DFT results

With r2SCAN+rVV10, we obtain for tetragonal Ag2BeSiS4 [I-4, no. 82] a static relative permittivity of 8.3.
In experiments on La2Be2O5 (C2/c), the static permittivity is 25. Calculations on monoclinic lanthanum beryllate [C2/c, no. 15] with r2SCANh yield a static relative permittivity of 35.3.
Calculations on tetragonal Zr3SiO8 [I-42m, no. 121] with HSE06 yield a static relative permittivity of 20.9.
Calculations on rhombohedral Na2Sb4O11 [R-3c, no. 167] with HSE06 yield a static relative permittivity of 14.1.
With HSEsol, we obtain for tetragonal In3AlP4 [I-42m, no. 121] a static relative permittivity of 11.2.
When Dy2O3 (Ia-3) is measured, the static permittivity is 12.1 (293 K, at 0.5 to 1.5 MHz). With PBE0, we obtain for A-type dysprosia a static relative permittivity of 18.9.
Calculations on monoclinic Zr3TiSn4O12 [Pm, no. 6] with r2SCANh yield a static relative permittivity of 25.9.
Calculations on orthorhombic Mg3MoN4 [Pmn2_1, no. 31] with r2SCAN yield a static relative permittivity of 9.6.
In experiments on AgGaS2 (I-42d), the static permittivity is 8.41 (average over crystal directions). With r2SCANh, we obtain for chalcopyrite AgGaS2 [I-42d] a static relative permittivity of 8.5.
With r2SCAN, we obtain for monoclinic SrVO2(PO4) [P2_1/c, no. 14] a static relative permittivity of 12.4.
With r2SCAN+U, with HSE06's ε∞, we obtain for tetragonal CrZrSbO6 [P4_2nm, no. 102] a static relative permittivity of 15.1.
Calculations on alpha-gallium germanium telluride with r2SCAN+rVV10 yield a static relative permittivity of 11.8.
Calculations on zinc-blende magnesium selenide with r2SCANh yield a static relative permittivity of 6.6.
With r2SCAN, with PBEsol+U's ε∞, we obtain for orthorhombic FeAs2S4 [Pnma, no. 62] a static relative permittivity of 17.0.
Calculations on monoclinic LuMoO4 [P2/c, no. 13] with r2SCAN, with HSE06's ε∞ yield a static relative permittivity of 18.2.
Calculations on chalcopyrite cadmium silicon arsenide with r2SCANh yield a static relative permittivity of 12.9.